Calculated properties

GGA-PBEsol gives 51R-silicon carbide in R3m (-0.75% axial strain in the [0001] direction) a strain energy per atom of 0.978 meV/atom and a tension-positive uniaxial stress of -4.053 GPa.

r²SCAN predicts that MnVSb2 in P-3m1 has a magnetization M of 1.33 μ_B/atom.

r²SCAN predicts that Lu2NiSi3 in P-6m2 has a calculated band-gap energy of 0.00 eV.

PET-OMat-S (machine-learned potential) gives Fe5CdO8 in F-43m a volume of 11.9 Å³ per atom.

SevenNet-l3i5 (machine-learned potential) gives ordered Ga0.8Al0.2N in I-4m2 (ε_biax = +1.5% in the (100) plane) a volume of 11.8 Å³ per atom.

GGA-PBE predicts that TaWGe2 in P4/mmm has a frequency of the lowest Γ-point optical mode (negative values denote imaginary frequencies) of -91.17 cm⁻¹.

r²SCAN gives RbN2 in I4/mmm a volume of 21.4 Å³ per atom.

r²SCAN gives HfTiSi2 in P21/m (+1.2% biaxial strain in the (001) plane) a volume of 16.1 Å³ per atom.

r²SCAN predicts that VSnS4 in P-3m1 (remark: doubtful: it includes the strain energy of another functional's geometry) has an enthalpy of formation of -0.68 eV/atom.

GGA-PBE gives HfZr2TiN4 in Imm2 (ε_biax = +0.75% in the (001) plane) an a-axis length of 3.152 angstrom, a b lattice parameter of 10.89 angstrom, a cell length c of 5.388 angstrom, a density of 8.347 g/cm³, a mean nearest-neighbour distance of 2.235 angstrom and a shortest Ti nearest-neighbour distance of 2.222 angstrom.

r²SCAN gives HfZr2CN2 in P3m1 a volume of 12.2 Å³ per atom.

LDA gives InSbSeTe2 in R3m (+0.75% axial strain in the [1-100] direction) a strain energy per atom of 0.300 meV/atom and a tension-positive uniaxial stress of 0.449 GPa.

GGA-PBE predicts that CoCu2Ni in Cmmm (keeping the CoPt2Ni lattice) has a density of electronic states g(E) within roughly 0.2 eV on either side of the Fermi level of 1.507 states/eV per atom, an avg. Fermi velocity vF of 1.973 10⁵ m/s, a spin polarization near the Fermi level of -75.99 %, a largest local spin magnetic moment μ_spin of 1.805 Bohr magnetons, a direction-averaged Drude plasma frequency of 5.237 eV and a product of resistivity and electron mean free path, averaged over directions of 7.650 10⁻¹⁶ Ω m².

GGA-PBEsol gives hcp Ir in P63/mmc (+2% biaxial strain in the (0001) plane) (remark: without LO-TO splitting) an ω_max(Γ) of 205 cm⁻¹.

GGA-PBEsol predicts that Pd2Ni2GeSi3 in Pm (-1% biaxial strain in the (001) plane) has a d_max from Ge to its first coordination shell of 2.529 angstrom and a relative change in the (001) interplanar spacing of 1.114 %.

rev-vdW-DF2 predicts that PbSi3C3Sn in P3m1 (ε_biax = +0.8% in the (0001) plane) has a volume of 15.5 Å³ per atom.

SevenNet-l3i5 (machine-learned potential) gives LiBiNb2O6 in P4/mmm (remark: without LO-TO splitting) an ω_max(Γ) of 709 cm⁻¹.

GGA-PBE gives Hf2Zr3O10 in I4/mmm (-1.5% biaxial strain in the (001) plane) a relative change in the (001) interplanar spacing of 0.560 %.

GGA-PBEsol gives MnS in Cmc21 (+1.5% shear strain between [100] and [010]) a largest local spin magnetic moment μ_spin of 3.875 Bohr magnetons, a strain energy per atom of 0.168 meV/atom and a stress in shear of 0.180 GPa. As measured, unstrained MnS (α, Fm-3m) has an ordered moment of 5 μB (for Mn, 4.2 K).

PET-OMat-S (machine-learned potential) gives SRO in Imma (ε_biax = +0.75% in the (001) plane) a strain energy per atom of 1.138 meV/atom and an average in-plane stress (σxx + σyy)/2 (tensile > 0) of 1.944 GPa.

PET-OMat-S (machine-learned potential) predicts that CaMgCo2Al8 in Cmmm (ε_biax = -1% in the (001) plane) has a strain energy per atom of 1.274 meV/atom and an average in-plane stress (σxx + σyy)/2 (tensile > 0) of -1.199 GPa.

SevenNet-l3i5 (machine-learned potential) gives a free-standing 2D crystal of NbMoS3Se (-1% equibiaxial in-plane strain) a strain energy per atom of 2.483 meV/atom and a mean in-plane stress (σxx + σyy)/2 (negative in compression) of -1.265 N/m.

GGA-PBE gives 1T-chromium ditelluride (keeping the RhTe2 lattice) a magnetization M of 0.89 μ_B/atom. In the lab, unstrained CrTe2 (P-3m1) shows a saturation moment per atom of 0.7 μB (magnetisation).

r²SCAN predicts that InCuAl2O4 in P-6m2 has a G_VRH of 93.74 GPa, a Young's modulus E in the Hill approximation of 238.9 GPa, an elastic stiffness c11 of 329.4 GPa, an elastic stiffness c12 of 87.88 GPa, an elastic stiffness c13 of 63.58 GPa and an elastic stiffness c33 of 520.2 GPa.

GGA-PBE gives Pt5Ni3Ge2Si6 in Pm (+1.5% axial strain in the [100] direction) an a-axis length of 8.221 angstrom, a b lattice parameter of 3.542 angstrom, a cell length c of 8.121 angstrom, a density of 10.32 g/cm³, a mean nearest-neighbour distance of 2.387 angstrom and a shortest Ge nearest-neighbour distance of 2.447 angstrom.

GGA-PBEsol predicts that ordered Cd0.5Zn0.5S in P3m1 has a volume of 21.9 Å³ per atom.

WC gives zinc silicon nitride in P3m1 (+1% axial strain in the [0001] direction) a strain energy per atom of 1.065 meV/atom and a tension-positive uniaxial stress of 3.555 GPa.

r²SCAN predicts that LaAgSb2 in P4/nmm (ε_biax = +2.4% in the (100) plane) has a cell length c of 11.33 angstrom, a density of 7.368 g/cm³, a mean nearest-neighbour distance of 3.051 angstrom, a shortest Sb nearest-neighbour distance of 2.883 angstrom, a d_max from Sb to its first coordination shell of 3.495 angstrom and a relative change in the (100) interplanar spacing of -1.797 %. As measured, unstrained LaAgSb2 (tetragonal ZrCuSiAs-type, P4/nmm) has c = 10.891 Å (300 K, powder XRD).

PW91 gives HfVO4 in P-4m2 (P = 20 GPa) a largest local spin magnetic moment μ_spin of 0.957 Bohr magnetons.

PBE+D3(BJ) gives GaBP2 in P3m1 (ε_biax = +0.8% in the (0001) plane) a frequency of the lowest Γ-point optical mode (negative values denote imaginary frequencies) of 111.8 cm⁻¹.

GGA-PBE gives MgCu5S6 in Cm a density of 3.979 g/cm³, a mean nearest-neighbour distance of 2.276 angstrom, an a-axis length of 14.05 angstrom, a b lattice parameter of 3.725 angstrom, a cell length c of 8.957 angstrom and a lattice angle β of the conventional cell of 108.0 degrees.

PBE+D3(BJ) gives LiAsNF in R3m an enthalpy of formation of -1.16 eV/atom.